The (100) surface plane of orthorhombic HInO2 [Pmn2_1, orthorhombic] (11.7 Å thick film) was studied in DFT-LDA, where its theoretical minimum direct band gap equals 1.394 eV. Experimentally, HInO2 (Pmn21) has an optical gap of 3.7 eV (at an unstated temperature, by diffuse reflectance, on a powder).
The (010) surface plane of orthorhombic ordered Ge0.5Si0.5O2 [Pmn2_1, orthorhombic] (8.7 Å thick film) was studied in HSE06@PBE, where its theoretical minimum direct band gap equals 5.086 eV.
Within DFT-LDA, the (001) surface plane of monoclinic KSbSe2 [P2/c, monoclinic] (18.8 Å thick film) (remark: doubtful: it includes the strain energy of another functional's geometry) is found to have an E_surf of 0.23 J m-2.
Within GGA-PBE, the (001) surface plane of orthorhombic tantalum(V) nitride [Cmcm, orthorhombic] (20.7 Å thick film) is found to have an average nearest-neighbor distance ⟨d_NN⟩ of 1.985 Å, a distance between the top and bottom atomic planes of the slab of 19.50 Å and a separation of the closest pair of atoms of 1.857 Å.
Within GGA-PBE, the (110) surface plane of rocksalt lead(II) selenide [Fm-3m, cubic] (10.8 Å thick film) is found to have a work function of 4.33 eV.
Within r²SCAN, the (111) surface of L12 FeNi3 [Pm-3m] (6.0 Å film) (remark: doubtful: it includes the strain energy of another functional's geometry) is found to have an E_surf of 2.24 J m-2.
Within PBE+D3, a Cl-for-S substitution in demicheleite-(I) (bismuth sulfide iodide) (1/8 substitution) is found to have a theoretical largest eigenvalue gap in the neighborhood of the Fermi level of 1.578 eV and a theoretical highest occupied to lowest unoccupied eigenvalue gap of 0.000 eV. Experiment gives undoped BiSI (Pnma) a band gap of 1.59 eV.
trigonal ZnCu5 [P-3m1, trigonal] was studied in GGA-PBEsol, where its unit-cell parameter a equals 2.558 Å, its c-axis lattice parameter equals 12.46 Å, its D_calc equals 9.009 g/cm^3, its average nearest-neighbor distance ⟨d_NN⟩ equals 2.535 Å and its separation of the closest pair of atoms equals 2.530 Å.
Within GGA-PBEsol, α-quartz silicon dioxide [P3_221, trigonal] is found to have a theoretical minimum direct band gap of 5.761 eV. When SiO2 (P42/mnm) is measured, the optical gap is 8.75 eV (single crystal, 290 K, optical absorption threshold).
Within HSE06@PBE, a sheet of monoclinic ordered InSe0.75S0.25 [Cm, monoclinic] (number of layers: 1) is found to have a theoretical minimum direct band gap of 2.446 eV.
Within GGA-PBE, WTi3O8 [Cmmm] is found to have a unit-cell parameter a of 6.597 Å, a b of 6.719 Å and a c-axis lattice parameter of 5.911 Å.
The (100) surface plane of B11 CuTi (9.4 Å thick film) was studied in GGA-PBE, where its work function equals 3.62 eV.
The (010) surface plane of monoclinic NbTiSiGe [Cm, monoclinic] (3.6 Å thick film) was studied in revPBE, where its electronic density of states near the Fermi level (within about 0.2 eV) equals 0.875 states/eV per atom.
The (010) surface plane of orthorhombic Mo2W [Fmmm, orthorhombic] (4.4 Å thick film) was studied in GGA-PBEsol, where its average nearest-neighbor distance ⟨d_NN⟩ equals 2.558 Å, its distance between the top and bottom atomic planes of the slab equals 2.037 Å and its separation of the closest pair of atoms equals 2.551 Å.
Within GGA-PBEsol, the (100) surface plane of tetragonal TiAg4S4 [I-42m, tetragonal] (5.9 Å thick film) is found to have an E_surf of 0.48 J m-2.
Within DFT-LDA, a sheet of In2TeSe [R3m] (1 layer) (remark: doubtful) is found to have an electron affinity χ of 4.60 eV.
A neutral vacant Fe site in PbO-type iron monotelluride (32 atoms per supercell) was studied in rVV10 (remark: doubtful), where its total spin moment per cell equals 27.71 μB.
The (001) surface plane of FeB-type zirconium monosilicide (5.3 Å thick film) was studied in GGA-PBEsol, where its average nearest-neighbor distance ⟨d_NN⟩ equals 2.553 Å, its distance between the top and bottom atomic planes of the slab equals 4.170 Å and its separation of the closest pair of atoms equals 2.406 Å.
Within MACE-MPA-0 (machine-learned potential), hexagonal YLaBe3As4 [P-6m2, hexagonal] is found to have a K_0 of 60 GPa.
Within GGA-PBE, a neutral vacant O site in cubic cerium(IV) oxide (24 atoms per supercell) is found to have an average outward movement of the atoms coordinating the defect site of 0.084 Å and a maximum atomic displacement in the host lattice of 0.189 Å.
The (11-20) surface plane of rhombohedral ordered In0.5Ga0.5Te [R-3m, rhombohedral] (8.3 Å thick film) was studied in MS2, where its work function equals 4.62 eV.
Within rev-vdW-DF2, monoclinic W2NbTaSeS7 [Pm, monoclinic] (remark: doubtful: it includes the strain energy of another functional's geometry) is found to have an E_f of -1.03 eV per atom.
Within GGA-PBEsol, tetragonal HfTi2CN2 [I4/mmm, tetragonal] is found to have an electronic density of states near the Fermi level (within about 0.4 eV) of 0.358 states/eV per atom.
Within MACE-MPA-0 (machine-learned potential), a Ge-for-Bi substitution (site 2 of 2) in rhombohedral SnBi2PbO6 [R3, rhombohedral] (1/8 substitution) is found to have a ΔE_sub of -1.43 eV.